With DFT-LDA, we obtain for orthorhombic MgSiN2 (Pna21) (+1% biaxial strain in the (010) plane) a volume of 10.6 Å^3/atom.
Calculations on CuPt-ordered GaAlAs₂ ([11̄00] axis strained uniaxially by -1.5%) with GFN1-xTB (tight binding) yield a volume of 22.7 Å^3/atom.
Calculations on InGaNAs (P3m1) with GGA-PBEsol yield a volume of 18.8 Å^3/atom.
Calculations on ZrSnTe₄ (P2/m) ([001] axis strained uniaxially by +1%) with PBE+D3(BJ) yield a volume of 30.6 Å^3/atom.
With GGA-PBEsol, we obtain for KPb2PI2 (P-6m2) (at 2 GPa) a volume of 31.6 Å^3/atom.
With GGA-PBE, we obtain for TaSiC₂ (P3m1) ((101̄0) biaxial strain, ε = -0.5%) a volume of 12.3 Å^3/atom.
Calculations on L12 Cu3Ag (Pm-3m) (-1% biaxial strain in the (001) plane) with GGA-PBEsol yield a volume of 12.6 Å^3/atom.
With PET-MAD-S 1.6 (machine-learned potential), we obtain for HfZrNbN3 (Imm2) (-2% uniaxial strain along [100]) a volume of 11.5 Å^3/atom.
Calculations on HfTiB₂ (Pmc2₁) ([100] axis strained uniaxially by +2%) with revPBE yield a volume of 12.2 Å^3/atom.
With GGA-PBE, we obtain for NaBiH₆ (R3̄) (remark: doubtful) a volume of 13.9 Å^3/atom.
Calculations on MoB-type WB with rev-vdW-DF2 yield a volume of 10.4 Å^3/atom. Experimentally, WB (I41/amd) has a volume of 10.27 Å³/atom (diffraction).
With GGA-PBEsol, we obtain for Be₂ZnF₆ (C222) a volume of 15.0 Å^3/atom.
With GGA-PBE, we obtain for Sn₃GeSi₂N₈ (Pm) a volume of 13.8 Å^3/atom.
With MACE-MPA-0 (machine-learned potential), we obtain for Pt₅SbSi (P4/mmm) a volume of 16.4 Å^3/atom.
Calculations on LaYPt₄Ga₄ (P4mm) (at a pressure of 8 GPa) with PET-OMat-S (machine-learned potential) yield a volume of 18.2 Å^3/atom.
Calculations on KBaI3 (P4/mbm) with PW91 yield a volume of 55.5 Å^3/atom.
Calculations on WNbS₃Se (P3m1) with optB88-vdW yield a volume of 19.7 Å^3/atom.
With GGA-PBEsol, we obtain for Li₅NCl₂ (R3̄m) (at a pressure of 3 GPa) a volume of 12.5 Å^3/atom.
With MACE-MPA-0 (machine-learned potential), we obtain for Zr₂V₃Mn (R3̄m) a volume of 16.0 Å^3/atom.
With AM05, we obtain for HfSiO4 (Cmmm) a volume of 10.1 Å^3/atom. In the lab, HfSiO4 (I41/amd) shows a volume of 10.73 Å³/atom (diffraction).
With SevenNet-0 (machine-learned potential), we obtain for HfTi₂O₆ (C2) a volume of 20.7 Å^3/atom.
Calculations on Zn₂PBr (R3m) with PET-MAD-S 1.6+D3(BJ) (machine-learned potential) yield a volume of 23.0 Å^3/atom.
With GGA-PBEsol, we obtain for HfTiGe₂ (Amm2) ((001) biaxial strain, ε = +1%) a volume of 17.0 Å^3/atom.
Calculations on SnSi₄C₅ (R3m) ([112̄0] axis strained uniaxially by +3%) with PET-OMat-S (machine-learned potential) yield a volume of 11.8 Å^3/atom.